bcc elemental tantalum by PET-MAD-S 1.6 (machine-learned potential) → volume 18 A^3/atom; vs experimental value: volume = 18.06 Å³/atom (diffraction)
Cs2Mo3As3 in P-6m2, No. 187 by AM05 → electronic density of states near the Fermi level (within about 0.4 eV) 0.569 states/eV per atom
VPt4Pd2 in C2/m, No. 12 by r²SCAN+SOC (remark: doubtful: it includes the strain energy of another functional's geometry) → formation energy from the elements -0.3 eV atom⁻¹
YScCSe(11-20) surface in P63mc, No. 186, 9.0 Å thick layer by SOGGA → ionization energy 4.0 eV